Formula & Space group & Case & Theory & Remark & Result & experiment \\
\hline
InCuO & Cmme & - & MACE-MPA-0 (machine-learned potential) & - & atomic volume 17.7 Å³ per atom & - \\
CaCdO2 & P4/mmm & - & DFT (PBE) & - & mass per unit volume 5.119 g/cm3; average nearest-neighbor distance 2.290 Å; lattice constant a 4.313 Å; c 3.217 Å; mean Cd-site bond distance (CN = 4) 2.157 Å & - \\
BaPbTi2O6 & P4mm & - & DFT (PBE) & doubtful: it relaxed to a cell whose proportions differ from the given one's by over 8% & ΔE_f -2.71 eV atom⁻¹ & - \\
NaNbO3 & R3m & +2.25% shear strain between [1-100] and [11-20] & HSE06@PBE & - & calculated band gap 3.99 eV & unstrained NaNbO3 (Pbcm): band gap = 3.48 eV \\
Mg6N2PSb & P4/mmm & - & r2SCAN+D4 & - & atomic volume 15.2 Å³ per atom & - \\
Sc2InAl2N5 & R3m & - & DFT-LDA & doubtful: it includes the strain energy of another functional's geometry & ΔE_f -1.47 eV atom⁻¹ & - \\
In2GaYN4 & Pm & at 1.5 GPa & HSE06@PBE & - & calculated band gap 1.70 eV & - \\
2H-tungsten diselenide & - & - & optB88-vdW & - & atomic volume 21.5 Å³ per atom & volume = 20.26 Å³/atom (diffraction) \\
AsI3 (arsenic triiodide) & R-3 & at 1 GPa & rev-vdW-DF2 & - & electron band mass 0.39 m0 & - \\
ordered HgS0.5Te0.5 & R3m & - & HSEsol & - & calculated band gap 0.00 eV & - \\
siderite (iron carbonate) & - & under +4.5% shear between [1-100] and [0001] & DFT (PBEsol) & - & average nearest-neighbor distance 1.451 Å; minimum distance from Fe to its nearest neighbors 2.075 Å; longest Fe–neighbour distance in the first coordination sphere 2.144 Å & - \\
SiC & Pmma & - & GFN1-xTB (tight binding) & - & lowest q = 0 optical phonon frequency ν_opt (minus sign if imaginary) 166.1 cm^-1 & - \\
δ-Ni3Sb & - & uniaxially strained by +1% along [001] & DFT (PBE) & - & lattice constant a 4.272 Å; lattice constant b 5.310 Å; c 4.590 Å; mass per unit volume 9.499 g/cm3; average nearest-neighbor distance 2.602 Å; minimum distance from Ni to its nearest neighbors 2.598 Å & Ni3Sb (Pmmn): a = 4.301, b = 5.35, c = 4.526 Å (diffraction, on the paper's own axes) \\
Pt3Zn3Sn2 & Pmm2 & uniaxially strained by +2% along [100] & MACE-MPA-0 (machine-learned potential) & - & atomic volume 17.2 Å³ per atom & - \\
elpasolite Rb2NaFeF6 & - & - & DFT (PBE) & - & atomic volume 16.0 Å³ per atom & volume = 15.15 Å³/atom (293 K, diffraction) \\
Mg4WSiO8 & P3m1 & in the Mg4GeSiO8 lattice & MS2 & - & DOS near E_F (about ±0.4 eV) 0.410 states/eV per atom & - \\
GeSb2STe3 & - & ultrathin sheet, +0.8% uniaxial strain along the shortest lattice vector & r2SCAN meta-GGA & doubtful & EA 4.12 eV & - \\
Hg2SSe & P3m1 & -1.2% biaxial strain in the (0001) plane & LAK & - & atomic volume 29.2 Å³ per atom & - \\
WTi2ReS8 & P-6m2 & - & PBE+D3(BJ) & - & atomic volume 17.7 Å³ per atom & - \\
CsCl-type TiFe & - & - & DFT (PBEsol) & - & atomic volume 12.4 Å³ per atom & volume = 13.18 Å³/atom (diffraction) \\
Ca3Ru2O7 (bilayer calcium ruthenate) & I4/mmm & - & SevenNet-0 (machine-learned potential) & - & lowest q = 0 optical phonon frequency ν_opt (minus sign if imaginary) -145.0 cm^-1 & - \\
Nb3AsP2 & Cm & (010) biaxial strain, ε = +2% & r2SCAN meta-GGA & - & strain energy E_s 11.17 meV atom⁻¹; average in-plane stress (tensile positive) 5.535 GPa & - \\
In4Al2P3As3 & Pmm2 & -1% biaxial strain in the (001) plane & DFT (PBEsol) & - & calculated minimum direct energy gap 0.640 eV & - \\
Mg3STe2 & P-3m1 & - & r2SCAN+D3(BJ) & - & directional harmonic mean hole mass ⟨1/m_h*⟩⁻¹ 0.373 m0 & - \\